Computed values

[r²SCAN] D022 vanadium trialuminide (I4/mmm): mean Fermi velocity ⟨v_F⟩ = 2.245 10⁵ m/s
[PBE] orthorhombic intermetallic MoPt (Pmma): mean Fermi velocity ⟨v_F⟩ = 3.600 10⁵ m/s
[r²SCAN] cubic intermetallic ZnIn2 (Fm-3m) (remark: doubtful): mean Fermi velocity ⟨v_F⟩ = 13.83 10⁵ m/s
[PBEsol] hcp Zn (P63/mmc): mean Fermi velocity ⟨v_F⟩ = 13.59 10⁵ m/s, polarization-averaged intraband plasma energy = 9.098 eV, unscreened plasma energy in the basal plane = 8.084 eV, Drude ħω_p (c-axis component) = 10.84 eV, bulk resistivity × MFP, directional mean = 9.446 10⁻¹⁶ Ω m², resistivity–mean free path product in the basal plane = 11.43 10⁻¹⁶ Ω m² [measured: plasma energy = 10 eV]
[PBE] Ag2CuIn (I-4m2) (remark: doubtful): mean Fermi velocity ⟨v_F⟩ = 12.26 10⁵ m/s
[LDA] tetragonal intermetallic TaGa3 (I4/mmm) (remark: doubtful): mean Fermi velocity ⟨v_F⟩ = 3.767 10⁵ m/s
[PBE] Au2CuIn (P3m1): mean Fermi velocity ⟨v_F⟩ = 9.720 10⁵ m/s
[r²SCAN] cubic rhenium trioxide, (111) in-plane biaxial strain of -3%, no out-of-plane cell relaxation: mean Fermi velocity ⟨v_F⟩ = 9.503 10⁵ m/s, polarization-averaged intraband plasma energy = 6.199 eV, unscreened plasma energy in the basal plane = 6.147 eV, Drude ħω_p (c-axis component) = 6.299 eV, bulk resistivity × MFP, directional mean = 12.35 10⁻¹⁶ Ω m², resistivity–mean free path product in the basal plane = 12.50 10⁻¹⁶ Ω m² [measured: ReO3 (Pm-3m): plasma energy = 5.5 eV (by Drude analysis of optical data, on a bulk sample)]
[WC] cubic aluminum (Fm-3m) (remark: doubtful): mean Fermi velocity ⟨v_F⟩ = 14.49 10⁵ m/s
[BLYP] hexagonal niobium carbide (P63/mmc) (remark: doubtful): mean Fermi velocity ⟨v_F⟩ = 4.016 10⁵ m/s
[RPBE] trigonal AuAg2Sb (gold silver antimonide) (P3m1) (remark: doubtful): mean Fermi velocity ⟨v_F⟩ = 10.47 10⁵ m/s
[r²SCAN] hexagonal lutetium (P63/mmc): mean Fermi velocity ⟨v_F⟩ = 3.012 10⁵ m/s, polarization-averaged intraband plasma energy = 4.094 eV, unscreened plasma energy in the basal plane = 3.412 eV, Drude ħω_p (c-axis component) = 5.197 eV, bulk resistivity × MFP, directional mean = 10.14 10⁻¹⁶ Ω m², resistivity–mean free path product in the basal plane = 15.45 10⁻¹⁶ Ω m²
[PBE] tetragonal intermetallic NiPtCu2 (I4/mmm): mean Fermi velocity ⟨v_F⟩ = 3.089 10⁵ m/s
[PBEsol] cubic intermetallic CdIn2 (Fm-3m) (remark: doubtful): mean Fermi velocity ⟨v_F⟩ = 13.15 10⁵ m/s
[PBE] Cu3Au-type AuAg3 (remark: doubtful): mean Fermi velocity ⟨v_F⟩ = 10.68 10⁵ m/s
[PBEsol] orthorhombic strontium monosilicide (Cmcm) (remark: doubtful): mean Fermi velocity ⟨v_F⟩ = 3.560 10⁵ m/s
[PBEsol] L12 Ni3Ge, at a pressure of 12 GPa: mean Fermi velocity ⟨v_F⟩ = 1.702 10⁵ m/s, polarization-averaged intraband plasma energy = 1.867 eV, bulk resistivity × MFP, directional mean = 24.29 10⁻¹⁶ Ω m²
[PBE] trigonal intermetallic NiGa2 (P-3m1) (remark: doubtful): mean Fermi velocity ⟨v_F⟩ = 6.124 10⁵ m/s
[PBEsol] rock-salt LaSb (Fm-3m): mean Fermi velocity ⟨v_F⟩ = 5.032 10⁵ m/s, bulk resistivity × MFP, directional mean = 96.33 10⁻¹⁶ Ω m²
[AM05] trigonal intermetallic AgSn3 (P-3m1), cell parameters taken from AgIn3 (remark: doubtful): mean Fermi velocity ⟨v_F⟩ = 9.635 10⁵ m/s
[PBEsol] trigonal intermetallic Au2AgIn (P3m1): mean Fermi velocity ⟨v_F⟩ = 10.32 10⁵ m/s, G_H = 19.57 GPa, Young's modulus (Voigt–Reuss–Hill average) = 55.51 GPa, second-order elastic constant C11 = 122.0 GPa, second-order elastic constant C12 = 99.36 GPa, second-order elastic constant C13 = 107.7 GPa
[PW91] tetragonal CaCuSe2 (calcium copper selenide) (P4/mmm): mean Fermi velocity ⟨v_F⟩ = 7.003 10⁵ m/s
[PBE] tetragonal ordered Ta0.5Nb0.5N (P4/mmm) (remark: doubtful): mean Fermi velocity ⟨v_F⟩ = 8.315 10⁵ m/s
[PBEsol] cubic intermetallic LaIn3 (Pm-3m), uniaxially strained by +3% along [110] (remark: doubtful): mean Fermi velocity ⟨v_F⟩ = 5.741 10⁵ m/s
[PBEsol] NiMo (Pm-3m), on the lattice of WMo (remark: doubtful): mean Fermi velocity ⟨v_F⟩ = 2.712 10⁵ m/s
[PBEsol] L11 PtCu (R-3m), (0001)-plane biaxial strain: +2%: mean Fermi velocity ⟨v_F⟩ = 6.734 10⁵ m/s, polarization-averaged intraband plasma energy = 6.672 eV, unscreened plasma energy in the basal plane = 7.492 eV, Drude ħω_p (c-axis component) = 4.616 eV, bulk resistivity × MFP, directional mean = 8.597 10⁻¹⁶ Ω m², resistivity–mean free path product in the basal plane = 6.852 10⁻¹⁶ Ω m²
[PBEsol] hexagonal close-packed titanium, at a pressure of 4.5 GPa (remark: doubtful): mean Fermi velocity ⟨v_F⟩ = 2.644 10⁵ m/s
[PBE] B2 PdCu (Pm-3m), (110)-plane biaxial strain: -1.5%: mean Fermi velocity ⟨v_F⟩ = 3.824 10⁵ m/s, E_strained − E_unstrained = 6.624 meV atom⁻¹
[rev-vdW-DF2] CuAu-type NaBi: mean Fermi velocity ⟨v_F⟩ = 9.939 10⁵ m/s
[PBEsol] B2 CoAl (Pm-3m), +2.25% uniaxial strain along [110], other dimensions held (remark: doubtful): mean Fermi velocity ⟨v_F⟩ = 2.865 10⁵ m/s
[PBEsol] alpha′-Ag3In (Pm-3m), (001)-plane biaxial strain: -0.5%: mean Fermi velocity ⟨v_F⟩ = 12.04 10⁵ m/s, polarization-averaged intraband plasma energy = 8.433 eV, unscreened plasma energy in the basal plane = 8.459 eV, Drude ħω_p (c-axis component) = 8.381 eV, bulk resistivity × MFP, directional mean = 9.054 10⁻¹⁶ Ω m², resistivity–mean free path product in the basal plane = 8.960 10⁻¹⁶ Ω m²
[PBEsol] cubic intermetallic AuSn3 (Pm-3m): mean Fermi velocity ⟨v_F⟩ = 9.414 10⁵ m/s, G_H = 8.02 GPa, Young's modulus (Voigt–Reuss–Hill average) = 23.19 GPa, second-order elastic constant C11 = 74.56 GPa, second-order elastic constant C12 = 69.40 GPa, second-order elastic constant C44 = 16.32 GPa